Calculated properties

LaYIr2Al [C2]
functional: HSE06
calculated band gap Eg: 0.00 eV

Cu2InGaS4 [I-4], constrained to the Cu2InGaSe4 lattice
functional: PBEsol
frequency of the lowest Γ-point optical mode (negative values denote imaginary frequencies): 73.82 cm-1
one-third of the trace of the high-frequency dielectric tensor: 6.149
static refractive index n(0) averaged over directions: 2.480

CuBi3O6 [P2/m]
functional: r2SCAN
mean atomic volume: 14.6 Å³ per atom

CsSnGaF6 [P1]
functional: PBEsol
conduction-band effective mass: 0.91 m_0

F [R-3m], under an applied pressure of 3 GPa
functional: BLYP+D3
frequency of the lowest Γ-point optical mode (negative values denote imaginary frequencies): 96.00 cm-1

Ba4AsBr2Cl3 [Imm2]
functional: PBEsol
one-third of the trace of the high-frequency dielectric tensor: 4.036
static refractive index n(0) averaged over directions: 2.009

InGa3Te3S [P3m1]
functional: HSE06+D3
remark: without LO-TO splitting
top zone-centre optical mode: 291 cm-1

SrMg2H6 [P-31m], (11-20) biaxial strain, ε = -2.25%
functional: optPBE-vdW
remark: without LO-TO splitting
top zone-centre optical mode: 1368 cm-1

Pb2SnSTe2 [P3m1], under an applied pressure of 6 GPa
functional: r2SCAN
remark: without LO-TO splitting
top zone-centre optical mode: 201 cm-1

Sr5Al [R32]
functional: MACE-MPA-0 (machine-learned potential)
mean atomic volume: 43.9 Å³ per atom

LaCu [R-3m]
functional: HSE06
average DOS within approximately ±0.2 eV of the Fermi level: 1.088 states/eV per atom

PbTe [P63/mmc], under uniaxial strain of -1.6% in the [11-20] direction
functional: r2SCAN
frequency of the lowest Γ-point optical mode (negative values denote imaginary frequencies): -30.66 cm-1

BaMgBiF [P4/nmm], +2% biaxial strain in the (001) plane, other dimensions held
functional: optB88-vdW
calculated band gap Eg: 1.22 eV
experiment: unstrained BaMgBiF (LaOAgS-type (1111) tetragonal, P4/nmm): band gap 0.9 eV (powder, diffuse reflectance)

In2GaBSb2P2 [Pmm2]
functional: r2SCAN
average DOS within approximately ±0.4 eV of the Fermi level: 0.127 states/eV per atom
highest Γ-point phonon frequency of the simulation cell: 544.3 cm-1
excess enthalpy over a mechanical mixture of Pmm2 In2GaBSb4 and Pmm2 In2GaBP4: 84.61 meV per atom

Cs2Sn2Br4ClI [Amm2]
functional: LDA
highest Γ-point phonon frequency of the simulation cell: 171.6 cm-1

AuMgBi [P3m1]
functional: PBEsol
density: 10.26 g/cm³
average nearest-neighbor distance: 2.802 Å
length of lattice vector a: 4.591 Å
length of lattice vector c: 3.813 Å
mean Mg-site bond distance (CN = 3): 2.731 Å